DFT results

Formula; Space group; Case; Functional; Remark; Ionization potential [eV]; lab value
InCl₃; -; Y substitutional on In (Y_In) in a sheet, sublattice concentration 1/8; r²SCAN; -; 8.59; -
ordered Cd₀.₅Zn₀.₅O (100) surface; Pna2₁; 5.9 Å thick layer; r²SCAN; -; 5.70; -
In₂Ba₃Ge₄ (110) surface; C2/m; 8.4 Å thick layer; r2SCAN+SOC; -; 2.73; -
AuCsF₆ (112̄0) surface; R3̄m; 16.1 Å thick layer; HSE; -; 10.39; -
ZnCd₂SeTe₂ (010) surface; Cmc2₁; 3.8 Å thick layer; GGA-PBEsol; -; 5.45; -
Sc₂GeTe (112̄0) surface; P6₃/mmc; 4.0 Å thick layer; HSE; doubtful: this k-mesh is coarse for a metal; 5.25; -
SnGeS2Se2; P21/m; sheet, 3 layers; r²SCAN; doubtful; 6.44; -
GaLaSrO₄ (100) surface; I4mm; 9.6 Å thick layer; r²SCAN; -; 4.59; -
InK₃Br₄ (100) surface; I4/mmm; 9.8 Å thick layer; HSE; -; 5.15; -
WTe2; -; sheet; HSE; -; 5.08; -
Si₇C (100) surface; I4̄2m; 7.8 Å thick layer; TASK; -; 4.76; -
AuNiBaP (101) surface; P4/nmm; 3.7 Å thick layer; HSE; doubtful: this k-mesh is coarse for a metal; 4.66; -
ordered Mg₀.₅Cd₀.₅S₀.₅Se₀.₅ (100) surface; Pmn2₁; 6.2 Å thick layer; BLYP; -; 5.72; -
Ag2HgSiSe4; I-42m; (100) surface, 11.7 Å film; r²SCAN; -; 6.08; -
GaAgMg₂Se₄ (100) surface; I4̄2m; 11.9 Å thick layer; HISS; -; 6.83; -
ZrS₂; R3̄m; ultrathin sheet, layer number N = 1; HISS; -; 7.53; ZrS2 (P-3m1): ionisation energy 6.9 eV (single crystal, (001) face, photoemission threshold)